Simulation summary

Calculations on Ba$_3$SrGe$_2$O$_8$ [#38] ([100]–[010] shear strain: +1.5%) with DFT-HSE06 yield a calculated smallest direct gap of 4.425 eV, an energy relative to the unstrained cell of 0.558 meV/atom and a shear stress of 0.848 GPa.
Calculations on Al$_4$PAsSb$_2$ [#8] (-1.5% axial strain in the [001] direction) with RS-DDH yield a calculated smallest direct gap of 1.610 eV.
Calculations on double perovskite strontium aluminum niobate with DD-RSH-CAM yield a calculated smallest direct gap of 5.943 eV.
Calculations on the gallium aluminum nitride Ga$_2$AlN$_3$ [#156] (ε$_{biax}$ = +2% in the (0001) plane) with DFT-HSE06 yield a calculated smallest direct gap of 3.621 eV, an energy relative to the unstrained cell of 12.36 meV/atom and a mean in-plane stress, positive in tension of 8.760 GPa. When Ga2AlN3 (alloy, P63mc) is measured, the band gap is 4.09 eV (film, photoluminescence peak).
Calculations on Cd$_5$ZnS$_5$Se [#8] with DFT-PBEsol yield a calculated smallest direct gap of 0.988 eV.
With r²SCAN+D3(BJ), we obtain for fluorite-type magnesium difluoride [#225] a calculated smallest direct gap of 8.088 eV. As measured, MgF2 (P42/mnm) has a band gap of 12.4 eV (reflectance).
Calculations on 3R-tungsten disulphide [#160] (+1% axial strain in the [1-100] direction) with GLLB-SC yield a calculated smallest direct gap of 2.285 eV. When unstrained WS2 (3R, R3m) is measured, the smallest direct gap is 2.06 eV (77 K, A exciton transition energy, exciton binding not added).
With GW (G0W0@PBE), we obtain for the zinc tin hafnium oxide Zn$_2$SnHfO$_6$ [#146] a calculated smallest direct gap of 4.317 eV.
With GW (G0W0@r²SCAN), we obtain for C$_6$H$_6$O$_7$ [#19] (at 1.5 gigapascals) a calculated smallest direct gap of 7.906 eV.
With DFT-PBEsol, we obtain for the cesium sodium sulfide Cs$_3$NaS$_4$ [#71] a calculated smallest direct gap of 1.573 eV.
With HSE06+D3(BJ), we obtain for C$_8$H$_{18}$N$_2$Te$_4$ [#12] (at 0.5 gigapascals) a calculated smallest direct gap of 1.373 eV and a hole mass (harmonic mean over directions) of 1.858 m_e.
With HSE03, we obtain for BaSiF [#166] a calculated smallest direct gap of 0.397 eV.